{"compound": "Pt3TeSe5", "system": "antimony at the tellurium position in a sheet, substituted fraction x = 1/4", "method": "PET-OMat-S (machine-learned potential)", "substitutional energy [eV]": 0.41}
{"compound": "RhCs4O4", "space_group": "C2/m", "system": "(010)-oriented surface, 9.9 Å thick film", "method": "DFT-HSE06", "E_vac − E_VBM [eV]": 4.34}
{"compound": "ZrLaTe3", "space_group": "C2/m", "method": "DFT (LDA)", "remark": "doubtful: it includes the strain energy of another functional's geometry", "ΔE_f [eV per atom]": -1.19}
{"compound": "ScSeS", "space_group": "C2/m", "system": "neutral Sc-on-Se antisite, 36-atom cell", "method": "DFT-r2SCAN", "average outward movement of the atoms coordinating the defect site [angstrom]": -0.345, "largest atomic shift in the host crystal [angstrom]": 0.421}
{"compound": "ThCr2Si2-type Rh2SrAs2", "system": "(100)-oriented surface, 4.0 Å thick film", "method": "r2SCAN+SOC", "remark": "doubtful: it includes the strain energy of another functional's geometry", "specific surface energy [J m⁻²]": 1.02}
{"compound": "Y3PtAuAgIn3", "space_group": "P3", "system": "neutral Ag-on-In antisite, 27-atom cell, from the pure elements", "method": "DFT-HSE06", "remark": "doubtful: it includes the strain energy of another functional's geometry", "formation enthalpy [eV]": 0.74}
{"compound": "ReTa3Se8", "space_group": "Imm2", "method": "optPBE-vdW", "electronic density of states near the Fermi level (within about 0.4 eV) [states/eV per atom]": 0.389}
{"compound": "CaSn2Se3", "space_group": "C2/m", "system": "(010) surface, 12.7 Å film", "method": "HISS", "theoretical smallest direct gap [eV]": 1.111}
{"compound": "pyroxene-type GaBiO3", "system": "zirconium at the bismuth position, substituted fraction x = 1/8", "method": "DFT-r2SCAN", "substitutional energy [eV]": -4.37}
{"compound": "Pb4SnS4Se", "space_group": "Cm", "system": "(010) surface, 8.4 Å film", "method": "DFT (LDA)", "E_vac − E_VBM [eV]": 4.68}
{"compound": "AuNi4Ho", "space_group": "F-43m", "method": "DFT-HSE06", "electronic density of states near the Fermi level (within about 0.4 eV) [states/eV per atom]": 0.406, "spin polarisation of the electronic states near the Fermi level [%]": -55.89, "largest on-site spin moment [μ_B]": 3.870}
{"compound": "ZnSr2Ba", "space_group": "P4mm", "method": "DFT-HSE06", "remark": "doubtful", "average Fermi velocity [10⁵ m/s]": 3.440}
{"compound": "vacancy-ordered double perovskite Cs2TeBr6", "space_group": "Fm-3m", "method": "DFT-HSE06", "theoretical E_gap [eV]": 2.82, "measured": "optical gap = 2.68 eV (powder, UV-visible absorption)"}
{"compound": "AlGeO3", "space_group": "P-31m", "system": "(10-10)-oriented surface, 16.8 Å thick film", "method": "DFT-PBEsol", "theoretical E_gap [eV]": 3.05}
{"compound": "PaO2", "space_group": "Fm-3m", "system": "Zr substituting for Pa, 1 in 8", "method": "DFT-HSE06", "electronic density of states near the Fermi level (within about 0.4 eV) [states/eV per atom]": 0.418}
{"compound": "Pd4Pt3Hf", "space_group": "Immm", "system": "(010)-oriented surface, 9.9 Å thick film", "method": "DFT-HSE06", "electronic density of states near the Fermi level (within about 0.2 eV) [states/eV per atom]": 0.419}